Simulation summary

RhSn₁₀Ge₄SbO₃₂ (space group Cm, #8), pH: 7
functional: a Pourbaix diagram (r2SCAN, with tabulated energies of ions and oxides)
driving force to decompose in water at pH 7 and 1.23 V: 0.05 eV per atom
share of its atoms other than O and H that dissolve or leave as gas at pH 7 and 1.23 V: 31 %
volume of the solids with oxygen that it turns into at pH 7 and 1.23 V, over its own: 0.7

GdAs₃₁Te₁₆Se₃₂ (space group Cm, #8), pH: 7
functional: a Pourbaix diagram (r2SCAN+rVV10, with tabulated energies of ions and oxides)
driving force to decompose in water at pH 7 and 1.23 V: 3.92 eV per atom
share of its atoms other than O and H that dissolve or leave as gas at pH 7 and 1.23 V: 98 %
volume of the solids with oxygen that it turns into at pH 7 and 1.23 V, over its own: 0.0

CaYNiGa₃ (space group I4̄m2, #119), pH: 7
functional: a Pourbaix diagram (r2SCAN, with tabulated energies of ions and oxides)
driving force to decompose in water at pH 7 and 1.23 V: 5.30 eV per atom
share of its atoms other than O and H that dissolve or leave as gas at pH 7 and 1.23 V: 33 %
volume of the solids with oxygen that it turns into at pH 7 and 1.23 V, over its own: 0.8

Na₂Ba₃Sr₃Ca₂B₆N₁₂ (space group R3̄m, #166), pH: 7
functional: a Pourbaix diagram (r2SCAN, with tabulated energies of ions and oxides)
driving force to decompose in water at pH 7 and 1.23 V: 3.21 eV per atom
share of its atoms other than O and H that dissolve or leave as gas at pH 7 and 1.23 V: 100 %
volume of the solids with oxygen that it turns into at pH 7 and 1.23 V, over its own: 0.0